{"compound": "SnGaAgS4", "space_group": "I-4, no. 82", "method": "DFT-r2SCAN", "calculated band-gap energy [eV]": 1.82}
{"compound": "Ag3PbSI3", "space_group": "R3m", "method": "DFT-HSE06", "calculated band-gap energy [eV]": 1.90}
{"compound": "scheelite-type TcNaO4", "space_group": "I41/a, no. 88", "method": "DD-r²SCANH with spin-orbit coupling", "calculated band-gap energy [eV]": 5.83}
{"compound": "LuBi2O4Cl", "space_group": "P4/mmm", "method": "DFT-HSE06", "calculated band-gap energy [eV]": 2.49}
{"compound": "NbLi3S4", "space_group": "P-43m, no. 215", "method": "r²SCAN+rVV10", "calculated band-gap energy [eV]": 3.08}
{"compound": "TaOCl2", "space_group": "C2/m, no. 12", "method": "DFT-HSE06", "calculated band-gap energy [eV]": 1.84}
{"compound": "Ga3ZnTc5Si6", "space_group": "Cm, no. 8", "method": "DFT-HSE06", "calculated band-gap energy [eV]": 1.05}
{"compound": "TaKN2", "space_group": "P4/nmm, no. 129", "expt.": "TaKN2 (Pbca): band gap = 2.5 eV (powder, diffuse reflectance)", "method": "DFT-r2SCAN", "calculated band-gap energy [eV]": 0.46}
{"compound": "Sc7CoI12", "space_group": "R-3, no. 148", "method": "DFT-r2SCAN", "calculated band-gap energy [eV]": 0.38}
{"compound": "AlGaAs2", "space_group": "P-4m2, no. 115", "method": "DD-r²SCANH with spin-orbit coupling", "calculated band-gap energy [eV]": 2.06}
{"compound": "HgBaRb2Sb2", "space_group": "Pmc21, no. 26", "method": "DFT-HSE06", "calculated band-gap energy [eV]": 0.19}
{"compound": "Li2WO6Te", "space_group": "P3, no. 143", "method": "DFT-HSE06", "calculated band-gap energy [eV]": 3.84}
{"compound": "cubic Rb2GeF6", "space_group": "Fm-3m, no. 225", "method": "DFT-r2SCAN", "calculated band-gap energy [eV]": 7.35}
{"compound": "ZnMg2O3", "space_group": "I4/mmm, no. 139", "method": "DFT-HSE06", "calculated band-gap energy [eV]": 4.30}
{"compound": "RbSeO2F", "space_group": "Cm", "method": "DFT-HSE06", "calculated band-gap energy [eV]": 3.92}
{"compound": "BiKO2", "space_group": "C2/c, no. 15", "method": "G0W0 with spin-orbit coupling", "calculated band-gap energy [eV]": 3.19}
{"compound": "TeCl6", "space_group": "R-3, no. 148", "method": "rev-vdW-DF2", "calculated band-gap energy [eV]": 0.96}
{"compound": "Li2IBr", "space_group": "P3m1, no. 156", "method": "r²SCAN+D4", "calculated band-gap energy [eV]": 4.11}
{"compound": "CdMgS2", "space_group": "I-42d, no. 122", "method": "HSE06+D3", "calculated band-gap energy [eV]": 3.37}
{"compound": "AlTlLi2S4", "space_group": "I-42m, no. 121", "method": "DD-r²SCANH with spin-orbit coupling", "calculated band-gap energy [eV]": 3.02}
{"compound": "ScCsP2O7", "space_group": "R3m, no. 160", "method": "DFT-HSE06", "calculated band-gap energy [eV]": 6.29}
{"compound": "Zr4N3S", "space_group": "P63/mmc, no. 194", "method": "DFT-r2SCAN", "calculated band-gap energy [eV]": 0.00}
{"compound": "K2Si2O5", "space_group": "P63, no. 173", "method": "DFT-HSE06", "calculated band-gap energy [eV]": 6.06}
{"compound": "TlGeBrF2", "space_group": "P21/m, no. 11", "method": "DFT-HSE06", "calculated band-gap energy [eV]": 3.83}